Calculated properties

AuCa2Pd (space group No. 225), under biaxial strain of +1% in the (110) plane / PET-OMat-S (machine-learned potential) / strain energy E_s 1.169 meV/atom / half-trace of the in-plane stress tensor (compression negative) 0.783 GPa
C3HfSi2 (space group No. 25) / LDA (remark: doubtful: it includes the strain energy of another functional's geometry) / formation energy per atom -0.03 eV per atom
BiCa2K2Sb (space group No. 99) / AK13 (remark: doubtful) / harmonic average of the effective mass of holes over crystal directions 4.175 m_e
CO2 (space group No. 167) / r²SCAN+D3(BJ) (remark: doubtful) / volume 13.9 Å³/atom; vs experimental value: CO2 (Pa-3): volume 14.82 Å³/atom (150 K, diffraction)
CaCu2ScSi2 (space group No. 164), in the unit cell of CaScCu2Ga2 / r²SCAN / phonon contribution to the basal-plane electrical resistivity at 300 K 18.29 micro-ohm cm / phonon-limited electrical resistivity ρ_c at 300 K 86.81 micro-ohm cm / electron-phonon coupling constant λ 0.225 / electron mean free path at 300 K 11.82 nm
AgAlSe2 (space group No. 84) / r²SCAN / volume 30.0 Å³/atom; vs experimental value: AgAlSe2 (I-42d): volume 23.83 Å³/atom (diffraction)
Al6As5P (space group No. 115), under an applied pressure of 3 GPa / GFN1-xTB (tight binding) / volume 20.8 Å³/atom
Hf5Pt3 (space group No. 115), under uniaxial strain of +3% in the [001] direction / r²SCAN / mean transverse strain ε_trans -0.762 %
Ga2Se2Te (space group No. 109), under biaxial strain of +3% in the (100) plane / PET-OMat-S (machine-learned potential) / strain energy E_s 6.900 meV/atom / half-trace of the in-plane stress tensor (compression negative) 1.198 GPa
HfZr2S2Se2Te2 (space group Cm), +2.4% biaxial strain in the (001) plane, other dimensions held / LDA / DOS within ~0.2 eV of E_F 0.136 states/eV per atom
Zr4RhGe (space group I422) / OFR2 / volume 19.4 Å³/atom
TiTeS2 (space group Pmn21) / LDA / DOS within ~0.4 eV of E_F 0.223 states/eV per atom
GeNi2Sr (space group No. 194) / HSE06 (remark: doubtful: it includes the strain energy of another functional's geometry) / formation energy per atom -0.43 eV per atom
ordered Ga0.5Al1.5NSb (space group No. 156) / PBEsol (remark: doubtful: it relaxed to a cell whose proportions differ from the given one's by over 8%; without LO-TO splitting) / highest Γ-point phonon frequency 682 cm⁻¹
Ba2GaSi3 (space group No. 25) / r²SCAN+SOC / DOS within ~0.2 eV of E_F 0.435 states/eV per atom
Nb2Pt (space group No. 140) / HSE12 / elastic tensor component C33 478.1 GPa / elastic tensor component C44 115.8 GPa / Poisson's ratio (Voigt–Reuss–Hill average) 0.299 / speed of sound (longitudinal, polycrystalline) 5.653 km s⁻¹ / speed of sound (shear waves, polycrystal) 3.028 km s⁻¹ / θ_D^el 388.1 K